According to LAK, Ga1 Hg1 Ir2 (P42/mmc, #131) (remark: doubtful: it includes the strain energy of another functional's geometry) has a ΔE relative to the Fm-3m configuration of -86.64 meV/atom. At the GLLB-SC level, Cd6 S5 Te1 (R3, #146) (uniaxial strain ∥ [1-100]: +1%) shows a directionally averaged hole effective mass (harmonic mean) of 0.399 mₑ. At the DFT-PBEsol level, Gd2Ag2In (P4/mbm) shows a density of states N(E) averaged over approximately EF ± 0.2 eV of 0.857 states/eV per atom, a spin polarisation near the Fermi level of -13.85 %, a shear modulus (VRH average) of 28.61 GPa, a modulus of elasticity (Hill average) of 75.64 GPa, an elastic stiffness constant C11 of 104.8 GPa and an elastic stiffness constant C12 of 50.33 GPa. At the DFT-PBEsol level, Sn2Pb7Si (Cm) (at 2 GPa) shows a V/N of 35.0 Å^3/atom. At the r²SCAN+D3(BJ) level, Cl1 P1 Te1 (P3m1, #156) (lattice parameters set to TeAsCl values) shows a shear modulus (VRH average) of 16.65 GPa, a modulus of elasticity (Hill average) of 39.21 GPa, an elastic stiffness constant C11 of 74.42 GPa, an elastic stiffness constant C12 of 11.45 GPa and an elastic stiffness constant C13 of 6.98 GPa. At the DFT-r2SCAN level, Os1 Rh8 Ru1 (P2/m, #10) (ε_biax = -3% in the (100) plane) (remark: doubtful: the average over energy may be far from the value at the Fermi level itself, and can even change the other way) shows a density of states N(E) averaged over approximately EF ± 0.2 eV of 1.080 states/eV per atom. According to DFT-HSE06, Rb5AgO2Se (P4/mmm) has a theoretical direct gap Eg,dir of 2.470 eV. According to WC, Mg1 Te2 Zr1 (P63/mmc, #194) (remark: doubtful) has a directionally averaged hole effective mass (harmonic mean) of 1.091 mₑ. At the PET-OMat-S (machine-learned potential) level, Cu1 Pt5 (P4/mmm, #123) shows an E_form of -0.05 eV atom⁻¹. At the DFT-r2SCAN level, As1 Bi1 Ca2 Cd1 (Cmc21, #36) shows a directionally averaged hole effective mass (harmonic mean) of 0.147 mₑ. At the DFT-HSE06 level, Al2 Ga1 Pd3 Zr3 (Ama2, #40) shows a theoretical VBM–CBM gap of 0.00 eV. At the BEEF-vdW level, As1 In6 N5 (P31m, #157) (ε = -2.4% along [11-20], all other strain components zero) shows an energy relative to the unstrained structure of 5.447 meV/atom and a σ_uniaxial (tensile > 0) of -3.930 GPa. According to DFT-r2SCAN, B1 Pb1 Tm3 (Pm-3m, #221) has a net spin moment of 1.10 μ_B/atom. According to DFT-r2SCAN, Ca1 Cl1 Cs1 O6 Sr1 (R3, #146) has a theoretical direct gap Eg,dir of 1.949 eV. According to SevenNet-l3i5 (machine-learned potential), Ag1 As1 Cu2 Se4 (I-42m, #121) has a V/N of 23.5 Å^3/atom. According to DFT-r2SCAN, Mg1 Mn1 O2 (P21/m, #11) (shear strain of +1.5% between the [100] and [010] directions) has a maximum local spin moment of 4.462 Bohr magnetons, an energy relative to the unstrained structure of 0.596 meV/atom and a shearing stress (τ) of 1.259 GPa. According to DFT-r2SCAN, Ag4 In1 Sc5 (P4/mmm, #123) (ε_biax = +2.25% in the (001) plane, all other strains zero) has an average nearest-neighbor distance of 3.012 Å, a distance from indium to the closest atom in its first coordination shell of 3.139 Å and a longest In–neighbour distance in the first coordination sphere of 3.588 Å. At the LMBJ level, Cd4 Hg2 S2 Se1 Te3 (Cm, #8) shows a theoretical direct gap Eg,dir of 0.685 eV. According to MACE-MPA-0 (machine-learned potential), Ru2CuNiAl4 (P4mm) (remark: without LO-TO splitting) has a highest-frequency Γ mode without LO–TO splitting of 344 1/cm. According to DFT-HSE06, Fe5 Mn2 Pd3 (P2/m, #10) has a theoretical VBM–CBM gap of 0.00 eV. At the r²SCAN-L level, Al1 In2 O6 Ti1 (R3, #146) (ε_biax = +2% in the (0001) plane) shows a theoretical VBM–CBM gap of 0.00 eV. According to DFT-HSE06, LiSr2AgP2 (P-6m2) (on the lattice of LiBa2AgP2) has a theoretical direct gap Eg,dir of 0.901 eV. According to rev-vdW-DF2, CS2 (P42/mnm) (remark: doubtful) has an average electron effective mass of 1.11 mₑ. At the DFT-PBEsol level, Fe2 Hf1 (Fd-3m, #227) (magnetic configuration: parallel) shows a net spin moment of 1.01 μ_B/atom. Experiment gives Fe2 Hf1 (Fd-3m) a saturation moment per atom of 1.12 μB (4.2 K, saturation magnetization). At the DFT-r2SCAN level, As4 Ga6 In1 P3 (R3m, #160) (ε_biax = +3% in the (0001) plane) shows a strain perpendicular to the (0001) plane of -1.247 %. According to MACE-MPA-0 (machine-learned potential), ordered TiAs0.125P0.375Sb0.5 (I4/mmm, #139) has a minimum optical phonon frequency ω_min at the Γ point (imaginary modes negative) of -78.56 1/cm. According to PBEsol+SOC, Y3Co2Zn (P4/mmm) has a net spin moment of 0.10 μ_B/atom. At the DFT-HSE06 level, Ag1 Cu1 Ge1 S3 (Cm, #8) (ε_biax = -2.25% in the (001) plane, all other strains zero) shows a theoretical direct gap Eg,dir of 0.825 eV. At the DFT-PBEsol level, Zr4ZnCd (P4/nmm) shows an E_form of -0.16 eV atom⁻¹. According to DFT-HSE06, As1 Ga1 In1 N1 (Pmm2, #25) has a density of states N(E) averaged over approximately EF ± 0.4 eV of 0.039 states/eV per atom. According to PET-OMAD-S (machine-learned potential), Co1 Pd1 S3 (R3c, #161) has a shear modulus (VRH average) of 49.52 GPa, a modulus of elasticity (Hill average) of 132.3 GPa, an elastic stiffness constant C11 of 213.0 GPa, an elastic stiffness constant C12 of 110.7 GPa, an elastic stiffness constant C13 of 106.7 GPa and an elastic stiffness constant C33 of 154.5 GPa. At the DFT-PBEsol level, tetragonal CsAuBr3 perovskite (I4/mmm, #139) (ε_biax = -2.4% in the (001) plane, all other strains zero) shows an energy relative to the unstrained structure of 7.507 meV/atom and a half-trace of the in-plane stress tensor (compression negative) of -1.619 GPa.